{"compound": "h-BN", "space_group": "P6_3/mmc, hexagonal", "system": "uniaxially strained by +1.2% along [1-100]", "observed": "BN (hexagonal (layered), P63/mmc): smallest direct gap = 6.42 eV (film, 300 K, photocurrent excitation spectroscopy)", "method": "r2SCAN+rVV10", "calculated min. direct gap [eV]": 5.117}
{"compound": "laitakarite (Bi4Se3)", "space_group": "R-3m", "observed": "a = 4.27, c = 39.97 Å (laitakarite type)", "method": "r2SCAN+rVV10", "unit-cell edge length a [Å]": 4.270, "lattice constant c [Å]": 40.78, "mass per unit volume [g/cc]": 8.300, "average nearest-neighbor distance ⟨dNN⟩ [Å]": 2.950}
{"compound": "Ba2SnO4", "space_group": "Pbam", "observed": "Ba2SnO4 (I4/mmm): volume = 16.17 Å³/atom (diffraction)", "method": "PET-OMat-S (machine-learned potential)", "V/N [Å³ per atom]": 18}
{"compound": "AlHf2", "space_group": "P-62m, hexagonal", "system": "using the Ti2Al cell parameters", "method": "HSE06", "calculated electronic band gap [eV]": 0.0}
{"compound": "KNaZnO2", "space_group": "C2/c", "method": "optB88-vdW", "calculated electronic band gap [eV]": 1.9}
{"compound": "Sc2CaSe4", "space_group": "I422, tetragonal", "system": "using the CaAl2Se4 cell parameters", "method": "r2SCAN", "min. optical phonon freq. at Γ (imag. as negative) [cm^-1]": 52.90, "average high-frequency dielectric constant": 6.713, "polarization-averaged long-wavelength refractive index": 2.591}
{"compound": "ordered In0.5Ga0.5Sb", "space_group": "R3m, rhombohedral", "method": "PET-MAD-S 1.6 (machine-learned potential)", "V/N [Å³ per atom]": 32}
{"compound": "BiAl2CuSe2", "space_group": "I-4m2, tetragonal", "method": "r2SCAN", "mass per unit volume [g/cc]": 5.405, "average nearest-neighbor distance ⟨dNN⟩ [Å]": 2.493, "unit-cell edge length a [Å]": 4.143, "lattice constant c [Å]": 17.34, "mean bond length between the Bi site and its 4 nearest neighbours [Å]": 2.665}
{"compound": "CoIrRuW", "space_group": "Pmmm, orthorhombic", "method": "r2SCAN", "mean density of states in a window of roughly ±0.2 eV centred on EF [states/eV per atom]": 0.441, "avg. Fermi velocity vF [10⁵ m/s]": 5.218, "Drude plasma energy ħω_p averaged over directions [eV]": 5.276, "ρ × λ (directional average) [10⁻¹⁶ Ω m²]": 11.32}
{"compound": "VZrHf2N4", "space_group": "Pmm2, orthorhombic", "method": "TM", "V/N [Å³ per atom]": 11}
{"compound": "Ta3S2", "space_group": "I4/mmm, tetragonal", "method": "optB86b-vdW", "mean density of states in a window of roughly ±0.2 eV centred on EF [states/eV per atom]": 0.455}
{"compound": "NbRuIrCo", "space_group": "Pmmm", "method": "MACE-MPA-0 (machine-learned potential)", "bulk modulus [GPa]": 280}
{"compound": "B4NAs2Bi", "space_group": "I-4", "method": "HSE06", "V/N [Å³ per atom]": 13}
{"compound": "NbAlBa2O6", "space_group": "Fm-3m, cubic", "system": "under an applied pressure of 6 GPa", "method": "LDA", "average high-frequency dielectric constant": 4.994, "polarization-averaged long-wavelength refractive index": 2.235, "refractive index difference ne − no": 0.000}
{"compound": "AlB2N2P", "space_group": "I-4m2, tetragonal", "method": "PET-OMAD-S (machine-learned potential)", "formation energy [eV atom⁻¹]": -0.7}
{"compound": "CuV3N", "space_group": "Pm-3m, cubic", "method": "PET-OMat-S (machine-learned potential)", "V/N [Å³ per atom]": 12}